Calculated properties

CdMn3Te4 [P-3m1], (10-10) surface, 3.7 Å film | r²SCAN (remark: not the ground state) | net spin moment: 1.61 Bohr magnetons per atom
TiGeSb (100) surface [P4/nmm, tetragonal], 5.5 Å film | PBE | DOS within ~0.2 eV of EF: 0.903 states/eV per atom
3R-MoS2 [R3m], sheet, 2 layers | HSE06@PBE | theoretical band gap Eg: 1.80 eV
Ga2TeSe [P3m1] | PBE+D3(BJ) (remark: without LO-TO splitting) | maximum zone-center phonon frequency (no LO-TO splitting): 288 cm-1
La₃Sc [Imm2, orthorhombic] | r²SCAN | DOS within ~0.2 eV of EF: 1.563 states/eV per atom | Fermi velocity averaged over the Fermi surface: 2.230 10⁵ m/s
Ti₃Pb, (0001)-oriented slab, about 10 Å thick, with Sn for the outermost Pb | LDA | net spin moment: 0.12 Bohr magnetons per atom
Cu₂GeSe₃ (010) surface [Cc, monoclinic], 17.9 Å film | PBE (remark: doubtful: the gap is so narrow that the bands may be crossed or inverted) | theoretical direct gap Eg,dir: 0.072 eV; vs measured: bulk Cu2GeSe3 (Cc): band gap 0.81 eV (300 K, optical absorption edge)
AlInN₂ [Pmc2₁, orthorhombic] | RPBE (remark: doubtful: it includes the strain energy of another functional's geometry) | energy relative to the composition-weighted average of AlN and InN in their P63mc forms: 47.35 meV/atom
WMoN₂ [P6₃/mmc, hexagonal] | PW91 | DOS within ~0.4 eV of EF: 0.380 states/eV per atom
In2CS [R3m], neutral C vacancy, 28-atom cell | PBEsol | average outward displacement of the defect's nearest neighbors: 0.012 Å | displacement d_max of the most displaced host atom: 0.774 Å
Ga₂AlAs₃ (11-20) surface [P3m1, trigonal], 6.0 Å film | PBE+D3(BJ) | CBM depth below vacuum: 4.87 eV
1T-VS₂ | r²SCAN+D3(BJ) | theoretical band gap Eg: 0.00 eV
alpha-AlF₃ [R-3c, rhombohedral], neutral H interstitial, 32-atom cell | r²SCAN | displacement d_max of the most displaced host atom: 0.097 Å
CoNiSi₄ [R-3m, rhombohedral], neutral Ni antisite on the Si site (4-fold site), 24-atom cell | PBEsol | average outward displacement of the defect's nearest neighbors: 0.066 Å | displacement d_max of the most displaced host atom: 0.072 Å
NbMoSe₄ [Pmma, orthorhombic], free-standing 2D crystal, 2 layers | PBE+rVV10L | theoretical band gap Eg: 0.00 eV
Ga₃AsSb₂ (100) surface [I-4m2, tetragonal], 4.2 Å film | PBE (remark: doubtful: it includes the strain energy of another functional's geometry) | specific surface energy: 0.38 J/m2
HfZr₅C₂N₄ [Pm, monoclinic] | optB88-vdW | DOS within ~0.4 eV of EF: 0.284 states/eV per atom
PbSbAsO₆ [P312, trigonal] | PBE0 (remark: doubtful: it includes the strain energy of another functional's geometry) | energy relative to the composition-weighted average of PbAs₂O₆ and PbSb₂O₆ in their P-31m forms: 14.74 meV/atom
Mo (110) surface [Im-3m, cubic], 15.7 Å film | PBE | specific surface energy: 2.88 J/m2; vs measured: Mo (Im-3m): mean surface energy 1.96 J/m² (solid at melting point)
Al₃GaO₆ [R-3, rhombohedral], neutral Al monovacancy (site 1 of 2), 40-atom cell | PBE | net μ_spin per cell: 3 μB | highest spin magnetic moment among all atomic sites: 0.265 μB
Li₂BaMgP₂O₈ [P-3, trigonal] | MS2 | theoretical widest gap in the density of states around EF: 6.418 eV | theoretical electronic gap between occupied and empty levels: 6.418 eV
chalcopyrite CuInSe₂ (110) surface, 4.2 Å film | AM05 (remark: doubtful: it includes the strain energy of another functional's geometry) | specific surface energy: 0.34 J/m2
Zr6CN5 [C2/m], (100) surface, 14.7 Å film | optB86b-vdW (remark: doubtful: it includes the strain energy of another functional's geometry) | specific surface energy: 2.87 J/m2
Na2PtH6 [Fm-3m] | HSE06@PBE | theoretical widest gap in the density of states around EF: 4.473 eV | theoretical electronic gap between occupied and empty levels: 4.473 eV
NiClI [R3m, rhombohedral], free-standing 2D crystal, 2 layers | PBE+D3(BJ) | net spin moment: 0.65 Bohr magnetons per atom
TaP [P-6m2, hexagonal], Ta-site Hf, under -1.2% of biaxial strain in the (0001) plane, 1 in 18 | PET-OMat-S (machine-learned potential) | substitutional energy: -0.45 eV
Cu (001) surface [Fm-3m, cubic], 5.3 Å film | PBE | DOS within ~0.2 eV of EF: 0.320 states/eV per atom
FeCoB2 [Pmc21] | PBEsol | a-axis length: 3.005 Å | lattice parameter b: 3.909 Å | cell length c: 5.192 Å | mass density: 7.428 g cm⁻³ | avg. NN distance rNN: 1.951 Å | shortest nearest-neighbor distance: 1.823 Å
Pd5CdAs [P4/mmm], Zn substituting for Pd (12-fold site), 20% Zn | PBE | DOS within ~0.4 eV of EF: 0.350 states/eV per atom
Si₃C₂Ge (110) surface [C222₁, orthorhombic], 9.1 Å film | HSE03 | CBM depth below vacuum: 4.10 eV
Co₂AlSi₂ (0001) surface [P-3m1, trigonal], 9.3 Å film | PBE | DOS within ~0.2 eV of EF: 0.277 states/eV per atom
K₂BiSbO₆ [R3, rhombohedral] | MACE-MPA-0 (machine-learned potential) | polycrystalline transverse sound velocity: 2.370 km/s | Debye temperature ΘD from the average sound velocity: 307.5 K